1. wakefieldite (YVO4): BLYP ΔEf -3.21 eV/atom
2. tetragonal ZnBr2 [I4_1/acd, No. 142]: r2SCAN+rVV10 unit-cell parameter a 11.204 Å, unit cell dimension c 21.837 Å; vs expt.: a = 11.434, c = 21.8 Å
3. trigonal Pb5Ge3O11 [P3, No. 143]: vdW-DF-cx ΔEf -1.48 eV/atom
4. orthorhombic Cs2CuNbSe4 [Fddd, No. 70], using the r2SCAN-rVV10 relaxed structure: G0W0 from r2SCAN theoretical minimum vertical gap between the valence and conduction bands 3.12 eV
5. tetragonal ZnIn2Te4 [I-4, No. 82]: vdW-DF3-opt2 unit-cell parameter a 6.168 Å, unit cell dimension c 12.348 Å; vs expt.: a = 6.122, c = 12.24 Å (defect chalcopyrite, 298 K)
6. wurtzite ZnO [P63mc]: rVV10 K0 131 GPa; vs expt.: bulk modulus = 142.6 GPa (zincite, single crystal, 298 K, adiabatic, constant electric field)
7. rock-salt LiBr [Fm-3m, No. 225]: hybrid DFT (HSE06) second-order elastic constant C33 44.0 GPa, second-order elastic constant C44 20.5 GPa, second-order elastic constant C66 20.5 GPa; vs expt.: C44 = 19.1 GPa (single crystal, 298 K)
8. triclinic Rb2In2(Te4O10)(TeO3)2 [P-1, No. 2], structure from r2SCAN relaxation: DD-RSH-CAM with spin-orbit coupling theoretical band gap 5.72 eV
9. B2 CsBr: PET-OMat, harmonic, on a structure that the potential relaxed and DFT didn't (remark: without LO-TO splitting) highest Γ-point phonon frequency 55 cm-1; vs expt.: highest zone-centre phonon = 76.39 cm⁻¹ (measured phonon dispersion)
10. monoclinic ZrO2: B3LYP orientation-averaged shear modulus G 93.3 GPa, E_iso 243 GPa, aggregate Poisson's ratio 0.302, second-order elastic constant C11 346 GPa, second-order elastic constant C12 158 GPa, second-order elastic constant C13 115 GPa; vs expt.: shear modulus = 96.3 GPa (monoclinic, polycrystal, 298 K), Young's modulus = 250 GPa (monoclinic), Poisson's ratio = 0.3 (monoclinic, ceramic)
11. rock-salt YbS: hybrid DFT (HSE06) K0 58 GPa; vs expt.: bulk modulus = 72 GPa (298 K)
12. KV4O10 [Cmcm]: revTPSS V spin magnetic moment ms 0.22 μB
13. orthorhombic BiPS4 [Ibca, No. 73]: rVV10 ΔEf -0.33 eV/atom
14. orthorhombic AgVO2(IO3)2 [Pccn, No. 56]: PBE+D3 ΔEf -0.86 eV/atom
15. andradite (Ca3Fe2Si3O12): DFT (r2SCAN) ΔEf -2.89 eV/atom; vs expt.: formation enthalpy = -5778.1 kJ/mol, or -2.9943 eV/atom (andradite, 298.15 K)
16. NaAsS2 [P21/c]: LAK theoretical minimum vertical gap between the valence and conduction bands 1.58 eV; vs expt.: band gap = 2.23 eV
17. rhombohedral CoCO3 [R-3c, No. 167]: r2SCANh (remark: in its own antiferromagnetic order) total magnetic moment per atom 0.00 μB/atom
18. sphene (CaTiSiO5) [C2/c, No. 15]: r2SCAN+rVV10 K0 140 GPa; vs expt.: bulk modulus = 131.4 GPa (titanite structure, A2/a, isothermal, high-pressure phase, fit to data above 3.6 GPa, K' fixed at 4, high-pressure X-ray diffraction)
19. Ni3V2O8 [Cmce]: r2SCAN+U volume 10.7 Å^3/atom; vs expt.: volume = 10.74 Å³/atom (diffraction)
20. Ca2CuO3 [Immm]: AM05 volume 12.3 Å^3/atom; vs expt.: volume = 12.56 Å³/atom (diffraction)
21. rock-salt CdO: PBE0 TO phonon frequency at Γ 250 cm-1; vs expt.: zone-centre TO phonon = 270 cm⁻¹ (cubic)
22. corundum-type V2O3 [R-3c, No. 167]: rVV10 (remark: in its own antiferromagnetic order) total magnetic moment per atom 0.00 μB/atom
23. NaCl-type CaSe, using the r2SCAN-rVV10 relaxed structure: G0W0 from PBE theoretical band gap 3.80 eV; vs expt.: band gap = 3.85 eV (NaCl type, single crystal, 2 K, indirect, X conduction band to Γ valence band)
24. orthorhombic GeS2: DFT-PBEsol ΔEf -0.33 eV/atom; vs expt.: GeS2 (phase not stated): formation enthalpy = -125.4 kJ/mol (298 K)